Computed values

formula  space group  case  method  remark  calculated band gap [eV]  observed
2H-WSe2  -  (0001) biaxial strain, ε = -1%  GW (G₀W₀@LDA)  doubtful  1.4  unstrained WSe2 (2H, P63/mmc): band gap = 1.2 eV
HgCdSeTe  Amm2, No. 38  -  DFT (PBEsol)  -  0.0  -
rock-salt SnSe  Fm-3m  -1% biaxial strain in the (001) plane  r2SCAN meta-GGA  -  0.0  unstrained SnSe (phase not stated): band gap = 0.9 eV (indirect, bulk)
CsCl-type CsI  -  -  HSE06 hybrid DFT  -  4.7  band gap = 6.2 eV
Mn3PtF8  P-42m  on the lattice of Mn3NiF8  DFT (PBEsol)  -  0.0  -
Zn2HfSiO6  R3  at 4 GPa  GLLB-SC  -  6.0  -
moschelite (HgI)  I4/mmm, No. 139  -  GW (G₀W₀@PBE)  -  2.4  band gap = 2.37 eV (at 300 K, by optical absorption, on a single crystal)
cubic CaTiO3  Pm-3m, No. 221  -  HSEsol  -  3.3  CaTiO3 (Pnma): band gap = 3.6 eV (approximate)
Au2GaAlO4  P-3m1  -  r2SCAN meta-GGA  -  0.5  -
HfNb4N5  Immm  at 4 GPa  DFT (PBEsol)  -  0.0  -
LiBS2  R3m, No. 160  under 8 GPa  PBE0@PBE  -  2.4  -
CuBrI  P-4m2  -  DFT-LDA  -  0.0  -
MgScGaO4  R3m, No. 160  -0.5% axial strain in the [0001] direction  DFT (PBE)  -  3.3  -
hexagonal CdTe  -  (0001) biaxial strain, ε = +0.5%  PBE0@PBE  -  2.2  CdTe (wurtzite, P63mc): band gap = 1.53 eV (nanostructure, micro-photoluminescence)
NbW3Se8  P-6m2  +1% biaxial strain in the (0001) plane  LAK  -  0.0  -
Ga4AlP5  Imm2, No. 44  (001) biaxial strain, ε = -1.2%  HSE06@PBE  -  2.2  -
CuCr2S4  Fd-3m, No. 227  under 5 GPa  DFT (PBE)  -  0.0  CuCr2S4 (spinel, Fd-3m) at ambient pressure: band gap = 0 eV (metallic, no gap)
Sr2BiTaO6  Pmm2  at 6 GPa  DFT (PBEsol)  -  1.5  -
TiMo3N4  P2/m, No. 10  (001) biaxial strain, ε = +1.6%  DFT (PBEsol)  -  0.0  -
CuGaS2  Fdd2, No. 43  -  r2SCAN meta-GGA  -  1.3  CuGaS2 (I-42d): band gap = 2.53 eV
Mg4SnSiO8  F-43m, No. 216  -  DFT-LDA  -  2.9  -
Ga4TeSe2S  P3m1  -3.6% biaxial strain in the (0001) plane  GW (G₀W₀@PBE)  -  1.0  -
MoSSe  -  freestanding sheet, +1.2% uniaxial strain along the shortest lattice vector  WC  -  1.5  -
CdSn3O4  Cm, No. 8  -  HSE06@PBE  -  1.5  -